{"formula": "trigonal Ni3Si2Te4", "sg": "P-3m1, #164", "case": "no spin", "xc": "r2SCAN+rVV10", "calculated VBM–CBM gap [eV]": 0.00}
{"formula": "tetragonal YScH4", "sg": "P4/mmm, #123", "xc": "PBE", "total magnetic moment per atom [μB per atom]": 0.00}
{"formula": "cubic BaPdGe", "sg": "P2_13, #198", "xc": "PBE", "density [g/cc]": 6.53, "signed distance to the hull of all other phases (positive above) [meV atom⁻¹]": -92, "cohesive energy Ec [eV atom⁻¹]": 3.87, "D(EF) [per eV per atom]": 0.24}
{"formula": "Cs2TlRhF6", "sg": "Fm-3m", "xc": "r2SCAN", "compression modulus [GPa]": 41}
{"formula": "triclinic EuSeO3", "sg": "P-1, #2", "xc": "HSE06", "enthalpy of formation [eV atom⁻¹]": -1.87}
{"formula": "trigonal PbZr5Te3Se", "sg": "P3m1, #156", "xc": "r2SCAN", "density [g/cc]": 7.96, "signed distance to the hull of all other phases (positive above) [meV atom⁻¹]": 89, "cohesive energy Ec [eV atom⁻¹]": 4.98, "D(EF) [per eV per atom]": 0.46}
{"formula": "monoclinic RbFeTcO5", "sg": "C2/m, #12", "xc": "r2SCAN+U", "V/N [Å³ per atom]": 14.4}
{"formula": "triclinic Ag2VO4", "sg": "P-1, #2", "xc": "r2SCAN", "density [g/cc]": 5.71, "signed distance to the hull of all other phases (positive above) [meV atom⁻¹]": 31, "cohesive energy Ec [eV atom⁻¹]": 4.47}
{"formula": "tetragonal Cs5GdO4", "sg": "I-4, #82", "xc": "PBE", "total magnetic moment per atom [μB per atom]": 0.70}
{"formula": "orthorhombic CsTiBr3", "sg": "Cmcm, #63", "xc": "r2SCAN+rVV10", "V/N [Å³ per atom]": 31.3, "measured": "CsTiBr3 (P63/mmc): volume 32.27 Å³/atom (diffraction)"}
{"formula": "tetragonal CsMnSb", "sg": "P4/nmm, #129", "xc": "r2SCAN", "calculated minimum vertical gap between the valence and conduction bands [eV]": 1.09}
{"formula": "trigonal MgAl2SbSe4", "sg": "P-3m1, #164", "xc": "r2SCAN+rVV10", "enthalpy of formation [eV atom⁻¹]": -0.97}